β-Si3N4 in P63/m, +0.5% biaxial strain in the (0001) plane by r²SCAN => lowest ω_opt(Γ) (< 0 if imaginary) 188.2 1/cm, orientation-averaged phonon thermal conductivity at room temperature 200.8 W m⁻¹ K⁻¹, in-plane (⊥ c) lattice thermal conductivity at room temperature 140.8 W m⁻¹ K⁻¹, lattice contribution to the c-axis thermal conductivity at room temperature 320.8 W m⁻¹ K⁻¹, Tr(κ_L)/3 at room temperature with zero isotopic mass variance 211.5 W m⁻¹ K⁻¹; vs measured: unstrained Si3N4 (P63/m): thermal conductivity = 29 W/(m K) (ceramic, hot-pressed sintered body), thermal conductivity = 69 W/(m K) (in the basal plane, 300 K); unstrained Si3N4 (β, P63/m): thermal conductivity = 180 W/(m K) (single crystal, along c, single grain within a sintered ceramic, thermoreflectance microscopy)
monoclinic PdPt2Sc2Zr in C2/c, no. 15 by PET-OMat-S (machine-learned potential) => polycrystalline shear modulus in the Voigt-Reuss-Hill approximation 41.67 GPa, VRH Young's modulus 112.9 GPa, maximum phonon frequency at Γ (simulation cell) 221.6 1/cm, polycrystalline Poisson's ratio ν (Hill average) 0.354, polycrystalline longitudinal elastic wave velocity v_l 4.335 km s⁻¹, isotropic aggregate V_S 2.059 km s⁻¹
hexagonal AuLaSi in P6_3/mmc, no. 194 by r²SCAN => cell volume per atom 23.4 Å^3/atom
monoclinic F7SrTa in P2_1/m, no. 11 by GGA-PBEsol => cell volume per atom 13.1 Å^3/atom
trigonal Al2S2Se3Zn2 in P-3m1, no. 164 by r²SCAN+D3(BJ) (remark: without LO-TO splitting) => highest optical phonon frequency at Γ 574 1/cm
trigonal HfSe9Sn4Te in P3m1, no. 156 by rVV10 (remark: without LO-TO splitting) => highest optical phonon frequency at Γ 231 1/cm
tetragonal AlKS4Zn2 in I-42m, no. 121 by PET-MAD-S 1.6 (machine-learned potential) => polycrystalline shear modulus in the Voigt-Reuss-Hill approximation 15.21 GPa, VRH Young's modulus 41.33 GPa, maximum phonon frequency at Γ (simulation cell) 453.8 1/cm, polycrystalline Poisson's ratio ν (Hill average) 0.359, polycrystalline longitudinal elastic wave velocity v_l 4.766 km s⁻¹, isotropic aggregate V_S 2.235 km s⁻¹
monoclinic Pt2ScSi2 in C2/m, no. 12 by GGA-PBEsol => formation energy from the elements -0.99 eV/atom
rhombohedral PtS6SnTi in R3, no. 146, -2.4% biaxial strain in the (0001) plane by HSE06+D3(BJ) => lowest ω_opt(Γ) (< 0 if imaginary) -86.74 1/cm
monoclinic O4Rb4Rh in C2/m, no. 12 by DFT-LDA => largest on-site spin moment 1.508 μ_B
monoclinic KRbS4Sb2 in C2, no. 5 by r²SCANh+SOC => calculated minimum direct energy gap 2.448 eV
ZrTi2InC in P4/mmm by GGA-PBEsol => formation energy from the elements -0.61 eV/atom
monoclinic Ge6SSe2Te3 in C2, no. 5 by r²SCAN => formation energy from the elements -0.08 eV/atom
rhombohedral Au2InSb in R-3m, no. 166 by PET-OMat-S (machine-learned potential) (remark: doubtful: it relaxed to a cell whose proportions differ from the given one's by over 8%) => cell volume per atom 23.8 Å^3/atom
tetragonal Cl4Cs2I2Te in I4/m, no. 87 by r²SCAN-L => hole effective mass m_h* harmonically averaged over directions 2.409 m_0
La2Ag2O5 in C2/m by PET-OMAD-S (machine-learned potential) => lowest ω_opt(Γ) (< 0 if imaginary) 63.16 1/cm